DFT results

Task: estimate the DFT-PBE result for Ti2CoNiGe2 (#31) ((001) biaxial strain, ε = +1.2%).
Answer: mean atomic volume 14.1 Å³ per atom

Q: What does MACE-MPA-0 (machine-learned potential) give for ordered Sn0.5Ge0.5C3 (#111) (P = 6 GPa) (remark: doubtful: it relaxed to a cell whose proportions differ from the given one's by over 8%)?
A: The mean atomic volume is 9.3 Å³ per atom.

Task: estimate the DFT-PBE result for In2AlAs3 (P3m1).
Answer: mean atomic volume 27.4 Å³ per atom

Task: estimate the DFT-PBEsol result for MnCoF4 (#65).
Answer: mean atomic volume 12.0 Å³ per atom

Task: estimate the DFT (LDA) result for Pb4CGe3 (#38).
Answer: mean atomic volume 26.0 Å³ per atom

Task: estimate the PBE+D3(BJ) result for Rb5PH2 (P4/mmm).
Answer: mean atomic volume 36.6 Å³ per atom

Task: estimate the DFT (r2SCAN) result for NbWAl6 (#123).
Answer: mean atomic volume 15.3 Å³ per atom

Q: What does SCAN give for zinc blende Si0.5Ge0.5?
A: The mean atomic volume is 21.3 Å³ per atom.

Task: estimate the Stillinger-Weber (force field) result for ordered Cd0.5Zn0.5S (#115) (-4.5% [100] uniaxial strain).
Answer: mean atomic volume 21.7 Å³ per atom

Task: estimate the SevenNet-l3i5 (machine-learned potential) result for ordered Zr0.8Hf0.2O2 (#71).
Answer: mean atomic volume 11.3 Å³ per atom

Q: What does PBE+D3(BJ) give for PdTe2 (P-3m1)?
A: The mean atomic volume is 23.8 Å³ per atom.
In the lab, it shows a volume of 23.90 Å³/atom (113 K, diffraction).

Q: What does DFT (r2SCAN) give for NaWO2 (#166)?
A: The mean atomic volume is 10.3 Å³ per atom.

Task: estimate the r²SCAN+rVV10 result for Au (#225).
Answer: mean atomic volume 17.4 Å³ per atom
Experimentally, it has a volume of 16.88 Å³/atom (293 K, diffraction).

Q: What does PET-MAD-S 1.6 (machine-learned potential) give for Na3AsP2H18 (P-3m1) (-1.5% biaxial strain in the (10-10) plane)?
A: The mean atomic volume is 9.0 Å³ per atom.

Task: estimate the PET-OMat-S (machine-learned potential) result for FePb2 (#136).
Answer: mean atomic volume 24.3 Å³ per atom

Q: What does DFT (LDA) give for ScZr2C3 (#139) ((110) biaxial strain, ε = +4.5%)?
A: The mean atomic volume is 13.2 Å³ per atom.